Calculated properties

r2SCAN predicts that BaAl4 (I4/mmm) has a theoretical band-gap energy of 0.0 eV.

PBEsol predicts that rock-salt LaS (Fm-3m) (-0.8% biaxial strain in the (001) plane) has a theoretical band-gap energy of 0.0 eV. When unstrained LaS (Fm-3m) is measured, the band gap is 0 eV (a metal, no gap).

GW (G₀W₀@PBEsol) predicts that magnesium oxide has a theoretical band-gap energy of 7.2 eV. When it is measured, the band gap is 7.83 eV (rock salt).

PBEsol gives YSc₃Sb₄ (Pm-3m, No. 221) a theoretical band-gap energy of 0.0 eV.

HSE06@PBE gives wurtzite beryllium oxide (P6₃mc, No. 186) a theoretical band-gap energy of 9.6 eV. Experiment gives BeO (P63mc) a band gap of 10.6 eV.

PBE gives LaMg₂ (Fd-3m, No. 227) a theoretical band-gap energy of 0.0 eV. Experimentally, it has a band gap of 0 eV (C15, a metal, no gap).

PBE+D3(BJ) gives MgAlSi (P4/nmm, No. 129) (at the lattice parameters of NaAlSi) a theoretical band-gap energy of 0.0 eV.

GLLB-SC predicts that zinc oxide has a theoretical band-gap energy of 2.3 eV. Experimentally, it has a band gap of 3.37 eV (powder, 10 K, photoluminescence).

LDA predicts that HfAu2Sn (Fm-3m) has a theoretical band-gap energy of 0.0 eV.

TASK gives lithium nitrate (R-3c, No. 167) (+2.4% equibiaxial strain in (0001)) a theoretical band-gap energy of 4.1 eV.

PBEsol predicts that niobium nitride (Fm-3m, No. 225) has a theoretical band-gap energy of 0.0 eV. In experiments on NbN (Fm-3m), the band gap is 0 eV (δ, cubic, a metal, no gap).

LAK gives LiAg₂Al (Fm-3m, No. 225) a theoretical band-gap energy of 0.0 eV.